First-principles data

| Formula | Symmetry | Method | Result | measured |
|---|---|---|---|---|
| LiMnO2 | P21/c | r2SCAN+U | heat of formation -2.14 eV atom⁻¹ | LiMnO2 (Pmmn): formation enthalpy -839.4 kJ/mol (powder, 300 K) |
| Ti2MoIr3Ga3 | P63/mcm | DFT (PBE) | theoretical band gap E_g 0.00 eV | - |
| strontium niobium molybdenum oxide (Sr2NbMoO6) | #2 | r2SCAN meta-GGA | theoretical density 5.89 g/cm³; decomposition energy (negative if stable) 2 meV atom⁻¹; E_coh per atom 6.19 eV atom⁻¹ | - |
| P2NH3I4 | P1 | r2SCAN+D4 | net magnetization 0.00 Bohr magnetons per atom | - |